Simulation summary

Within DFT-PBE, the (100) surface plane of LaCuSbO [P4/nmm] (8.2-Å-thick slab) is found to have a theoretical Eg of 0.00 eV. Within DFT (LDA), the (100) surface of Sr2MgWO6 [I4/m] (5.6 Å film) is found to have a theoretical Eg of 2.57 eV. In experiments on bulk Sr2MgWO6 (I4/m), the band gap is 3.6 eV (powder, diffuse reflectance). Within optB88-vdW, the (110) surface plane of bcc Au (4.6-Å-thick slab) is found to have a theoretical Eg of 0.00 eV. In experiments on bulk Au (phase not stated), the band gap is 0 eV (a metal, no gap). The (10-10) surface plane of 4H-SiC (10.7 Å film with H-terminated surfaces) was studied in DFT-HSE06, where its theoretical Eg equals 3.56 eV. As measured, bulk SiC (4H polytype, P63mc) has a band gap of 3.26 eV.